We ran DFT (PBEsol) on TiCrN (P4/nmm) (remark: without LO-TO splitting) and found that its top optical phonon is 636 cm⁻¹. As measured, GeSe (gamma, hexagonal layered, P63mc) has a highest zone-centre phonon of 269 cm⁻¹ (Raman spectroscopy). We ran r2SCAN+rVV10 on GeSe (P3m1) (remark: without LO-TO splitting) and found that its top optical phonon is 267 cm⁻¹.